Simulation summary

PBEsol run on Mg2HgSeTe2 (I-4m2), on the lattice of Cd2HgSeTe2 finished: compression modulus = 35 GPa
SevenNet-l3i5 (machine-learned potential) run on L12 PtNi3 (Pm-3m) finished: compression modulus = 212 GPa
MACE-MPA-0 (machine-learned potential) run on CdSc2O4 (R3m) finished: compression modulus = 102 GPa
PET-MAD-S 1.6 (machine-learned potential) run on Ga5BN4As2 (P3m1) finished: compression modulus = 140 GPa
PBEsol run on HfN (Fm-3m), cell parameters taken from TiN finished: compression modulus = 637 GPa; vs measured: unstrained HfN (rock salt, Fm-3m): bulk modulus = 306 GPa
MACE-MPA-0 (machine-learned potential) run on SrNbSbS6 (P312) finished: compression modulus = 41 GPa
PBE run on Al3N2P (P3m1) finished: compression modulus = 124 GPa
r2SCAN run on wurtzite InAs (P6_3mc) finished: compression modulus = 57 GPa; vs measured: InAs (F-43m): bulk modulus = 58 GPa
PBEsol run on AlNO4 (I-4) finished: compression modulus = 51 GPa
PBEsol run on MgWO4 (Cmcm) finished: compression modulus = 62 GPa; vs measured: MgWO4 (P2/c): bulk modulus = 144 GPa (single crystal, high-pressure single-crystal diffraction of Macavei and Schulz)
SevenNet-l3i5 (machine-learned potential) run on Na2ZnNbO4 (P-6m2) finished: compression modulus = 62 GPa
r2SCAN run on InAl2Sb3 (P3m1) finished: compression modulus = 52 GPa
r2SCAN run on NiCd3 (Pm-3m) finished: compression modulus = 92 GPa
LDA run on zinc-blende ZnS (F-43m) finished: compression modulus = 87 GPa; vs measured: bulk modulus = 77.1 GPa
PBEsol run on Ge4SSe2Te (Pmmm) finished: compression modulus = 64 GPa
CHGNet 0.3.0 (machine-learned potential) run on Si finished: compression modulus = 71 GPa; vs measured: bulk modulus = 98.8 GPa (isothermal)